[HSE06] Na2PtTe2 [Cmc21]: formation energy = -0.85 eV/atom
[vdW-DF2] Ti8C2N3 [C2/m], neutral Ti-site vacancy (next to 1 C and 3 N), 26 atoms per supercell, pure elements as reference (remark: doubtful: it includes the strain energy of another functional's geometry): formation energy = 3.06 eV
[r2SCAN] ordered W0.1Mo0.9(110) surface [P4/mmm], d_slab = 4.4 Å: work function = 4.46 eV
[PBEsol] alpha-tantalum hemicarbide, Re incorporated on the Ta sublattice, substituted fraction x = 1/18: density of states within about 0.4 eV of the Fermi level = 0.312 states/eV per atom
[r2SCAN] Ra2AuO3 [Immm], (001) surface, 13.4 Å film: mean distance to the nearest neighbour = 2.320 Å, distance between the film's outermost nuclei = 10.88 Å, shortest distance between two atoms = 2.056 Å
[r2SCAN] Cd2GeAs4 [Pnma], Ga incorporated on the Cd sublattice, substituted fraction x = 1/8: lattice constant a = 7.279 Å, lattice constant b = 7.500 Å, lattice constant c = 12.62 Å, mean distance from the doped site to its 4 nearest neighbours = 2.571 Å, change in volume per atom = -0.765 %
[OFR2] HgCdZn2Se4 [I-42m]: calculated band gap = 0.49 eV
[PET-MAD-S 1.6 (machine-learned potential)] InAu4Sc5 [P4/mmm] (remark: without LO-TO splitting): highest zone-center phonon = 240 cm-1
[PET-OMat-S (machine-learned potential)] Ba2SrFeO6 [I4/m]: volume = 15.5 Å³/atom
[SCAN+rVV10] Co4FeHf [F-43m], Au incorporated on the Co sublattice, substituted fraction x = 1/16: density of states within about 0.4 eV of the Fermi level = 0.885 states/eV per atom, spin polarisation near the Fermi level = -53.66 %, net spin moment of the cell = 33.42 μB, largest spin moment on one atom = 3.094 μB
[BLYP] antifluorite Mg2Ge [Fm-3m], Bi substituting for Mg, 1 in 32 (remark: doubtful: it includes the strain energy of another functional's geometry): substitution energy = 2.24 eV
[r²SCAN+SOC] Mo2W2Nb3 [R-3m] (remark: doubtful: it includes the strain energy of another functional's geometry): formation energy = -0.08 eV/atom
[PBEsol] Ga3In2P4As [Imm2]: lattice constant a = 3.995 Å, lattice constant b = 3.995 Å, lattice constant c = 28.38 Å, density = 4.674 g/cm³, mean distance to the nearest neighbour = 2.430 Å, shortest distance between two atoms = 2.382 Å
[r²SCAN+D3(BJ)] rhombohedral arsenic tritelluride: lattice constant a = 4.045 Å, lattice constant c = 29.73 Å [lab value: a = 4.047, c = 29.492 Å (300 K, powder diffraction)]
[r²SCAN+rVV10] Pt3Ru3MoTa [P-6m2], Fe incorporated on the Ru sublattice, substituted fraction x = 1/9 (remark: doubtful: it includes the strain energy of another functional's geometry): substitution energy = 0.49 eV
[r2SCAN] PdCaAs2 [Cmcm]: density of states within about 0.2 eV of the Fermi level = 0.332 states/eV per atom
[HSE06] AgScCaSrTe4 [P2/m]: calculated band gap = 1.06 eV
[PET-OMat-S+D3(BJ) (machine-learned potential)] chromium dibromide [P4_2/mnm]: volume = 25.7 Å³/atom
[LDA] CdK2SiTe4(100) surface [I-42m], d_slab = 8.5 Å: electron affinity = 3.93 eV
[r2SCAN] In2Hf6N(0001) surface [P-3m1], d_slab = 10.2 Å: density of states within about 0.2 eV of the Fermi level = 1.118 states/eV per atom
[LDA] La2Ni4GaSi3 [P-4m2], neutral Ni vacancy (site 3 of 3), 30-atom cell, from the pure elements (remark: doubtful: it includes the strain energy of another functional's geometry): formation energy = 1.40 eV
[LAK] BiInTe2 [R-3m] (remark: doubtful: it includes the strain energy of another functional's geometry): formation energy = -0.22 eV/atom
[PBEsol+SOC] Ni4Co4Fe(001) surface [I4/mmm], d_slab = 5.2 Å: work function = 4.87 eV
[PBEsol] MoV, film, in (001) orientation,, thickness ≈ 12 Å, indexed as {100} in the underlying cubic cell, Re substituted for the outermost Mo: work function = 4.38 eV